vacancy-ordered double perovskite Rb2PdBr6: calculated and measured properties

Volume
- expt.: 27.94 Å³/atom (diffraction)
- calculated, r2SCAN+rVV10: 30.43 Å³/atom
- calculated, optB86b-vdW: 30.64 Å³/atom
- calculated, SevenNet-l3i5+D3(BJ) (machine-learned potential): 31.14 Å³/atom
- calculated, CHGNet 0.3.0+D3(BJ) (machine-learned potential): 29.89 Å³/atom
- calculated, PBEsol: 30.51 Å³/atom
- calculated, rev-vdW-DF2: 30.76 Å³/atom
- calculated, r2SCAN+D3(BJ)-ATM: 30.99 Å³/atom
- calculated, r2SCAN+D3(BJ): 30.72 Å³/atom
- calculated, HSE06: 33.31 Å³/atom
- calculated, BEEF-vdW: 35.19 Å³/atom
- calculated, PET-OMat-S (machine-learned potential): 33.99 Å³/atom
- calculated, PBE: 34.13 Å³/atom
- calculated, vdW-DF: 33 Å³/atom
- calculated, r²SCAN: 31.93 Å³/atom

Lattice constant a
- expt.: 10.25 Å (K2PtCl6 type)
- expt.: 10.38 Å
- calculated, r²SCAN: 10.47 Å
- calculated, HSE06: 10.62 Å
- calculated, PBEsol: 10.32 Å
- calculated, rev-vdW-DF2: 10.35 Å